Simulation summary

## half-Heusler NbIrGe, -3% uniaxial strain along [111]
DFT (r2SCAN) results
energy relative to the unstrained structure: 13.98 meV atom⁻¹
stress along the uniaxial loading direction (positive for tension): -8.282 GPa

## rhombohedral LaAlO3
LDA (VWN) results
calculated band-gap energy: 3.78 eV
measured: band gap = 5.6 eV (perovskite)

## BeZn3S3Se [R3m, No. 160]
TASK results
electron effective mass m*: 0.26 m_0

## AgAuAl2Se4 [I-4, No. 82]
HISS results
calculated minimum direct band gap: 2.192 eV
directional harmonic mean hole mass ⟨1/m_h*⟩⁻¹: 0.517 m_0

## IrPtSn4 [P4/mmm]
SG4 results
formation energy per atom: -0.47 eV atom⁻¹

## CsCuSe [Cmcm, No. 63]
MACE-MPA-0+D3(BJ) (machine-learned potential) results
mean atomic volume: 35.4 Å^3/atom

## Sr2MgZnN [P4/mmm, No. 123]
hybrid DFT (HSE06) results
mean density of states in a window of roughly ±0.2 eV centred on E_F: 0.590 states/eV per atom
Voigt–Reuss–Hill shear modulus: 25.64 GPa
E_VRH: 64.31 GPa
elastic constant C11: 77.15 GPa
elastic constant C12: 19.34 GPa
elastic constant C13: 26.97 GPa

## TeO3 [Pnna, No. 52]
hybrid DFT (HSE06) results
remark: doubtful: it includes the strain energy of another functional's geometry
formation energy per atom: -0.82 eV atom⁻¹
measured: TeO3 (R-3c): formation enthalpy = -348 kJ/mol, or -0.902 eV/atom (298 K)

## Cu, +3.6% shear strain between [001] and [110]
DFT (r2SCAN) results
mean density of states in a window of roughly ±0.2 eV centred on E_F: 0.285 states/eV per atom
average v_F: 11.40 10⁵ m/s
Drude ħω_p (rms average over x, y and z): 9.301 eV
⟨ρλ⟩ (orientational average): 6.530 10⁻¹⁶ Ω m²
energy relative to the unstrained structure: 4.147 meV atom⁻¹
τ: 3.317 GPa
measured: unstrained Cu (Fm-3m): plasma energy = 9.3 eV (bulk)

## HgZn2SSe2 [Imm2]
hybrid DFT (HSE06) results
calculated band-gap energy: 1.41 eV

## NbAu2Ga [Cmmm, No. 65]
vdW-DF-C09 results
mean density of states in a window of roughly ±0.4 eV centred on E_F: 0.549 states/eV per atom

## 4H-SiC [P63mc], +3% biaxial strain in the (10-10) plane
PET-OMAD-S (machine-learned potential) results
mean atomic volume: 10.9 Å^3/atom
measured: unstrained SiC (27-layer polytype, R3m): volume = 10.34 Å³/atom (diffraction)

## SrGaTaO5 [C2/c]
SevenNet-l3i5 (machine-learned potential) results
lowest zone-centre optic mode frequency (negative when imaginary): 64.52 cm-1

## ordered Ba0.5Sr0.5Mg2 [Imm2, No. 44]
DFT (r2SCAN) results
mean density of states in a window of roughly ±0.2 eV centred on E_F: 0.801 states/eV per atom
Drude ħω_p (rms average over x, y and z): 3.206 eV
⟨ρλ⟩ (orientational average): 22.68 10⁻¹⁶ Ω m²

## RuPt2CuAl2 [P-4m2, No. 115]
DFT (PBEsol) results
bulk elastic modulus: 166 GPa

## ordered Cd0.5Hg0.5Te [Pmn21, No. 31]
SCAN+rVV10 results
remark: doubtful: the gap is so narrow that the bands may be crossed or inverted
calculated band-gap energy: 0.13 eV

## ordered W0.5Mo0.5Se2 [Cm, No. 8], at 6 GPa
GFN1-xTB (tight binding) results
calculated minimum direct band gap: 1.264 eV
measured: W0.5Mo0.5Se2 (alloy, P63/mmc) at ambient pressure: smallest direct gap = 1.6 eV (80 K, reflectance)

## Li3Lu2ScSe6 [P-31m]
DFT (r2SCAN) results
remark: without LO-TO splitting
highest Γ-point phonon frequency: 335 cm-1

## ordered Ga0.2Al0.8P0.6As0.4 [R3m, No. 160]
MACE-MPA-0 (machine-learned potential) results
mean atomic volume: 21.7 Å^3/atom

## Mg2HgSeTe2 [P1, No. 1]
DFT (PBEsol) results
remark: doubtful: it relaxed to a cell whose proportions differ from the given one's by over 8%
calculated band-gap energy: 1.05 eV

## Mn3Co [Pm-3m, No. 221], on the lattice of Mn3Ir
LAK results
mean density of states in a window of roughly ±0.2 eV centred on E_F: 0.469 states/eV per atom
average v_F: 4.798 10⁵ m/s
DOS spin polarization near E_F: -40.91 %
largest local magnetic moment (spin contribution): 3.967 Bohr magnetons

## PbAgBi [P63mc, No. 186], on the lattice of CdAgBi
DFT (PBEsol) results
remark: without LO-TO splitting
highest Γ-point phonon frequency: 149 cm-1

## MgHg2Zn3S6 [P3m1]
hybrid DFT (HSE06) results
calculated minimum direct band gap: 1.853 eV

## cubic spinel CdIn2O4
DFT (r2SCAN) results
remark: without LO-TO splitting
highest Γ-point phonon frequency: 602 cm-1

## AgHg2AlSe4 [I-42m, No. 121]
PET-OMAD-S (machine-learned potential) results
formation energy per atom: -0.38 eV atom⁻¹

## SrPdRhGe2 [I-4m2]
MS-B86bl results
calculated band-gap energy: 0.00 eV

## WCdInF6 [P312]
DFT (r2SCAN) results
remark: doubtful: two programs disagree under PBEsol
mean atomic volume: 20.5 Å^3/atom

## Li2BaP2 [I4/mmm]
SCAN results
calculated minimum direct band gap: 0.638 eV

## MgAcSiBr [R-3m, No. 166]
rVV10 results
directional harmonic mean hole mass ⟨1/m_h*⟩⁻¹: 0.598 m_0
Voigt–Reuss–Hill shear modulus: 20.61 GPa
E_VRH: 51.00 GPa
elastic constant C11: 79.07 GPa
elastic constant C12: 21.01 GPa

## ordered CdS0.75Te0.25 [P3m1, No. 156]
DFT (PBEsol) results
elastic constant C44: 13.01 GPa
Poisson's ratio (Hill): 0.369
longitudinal sound velocity v_l (polycrystalline): 3.789 km/s
shear sound speed (polycrystalline): 1.726 km/s
Debye temperature from elastic wave velocities: 193.4 K

## LaTiAlGe2 [I-4m2, No. 119]
DFT (PBEsol) results
mean atomic volume: 19.7 Å^3/atom

## AsSeCl [C2/m], at 1 GPa
r2SCAN+D3(BJ) results
mean atomic volume: 23.6 Å^3/atom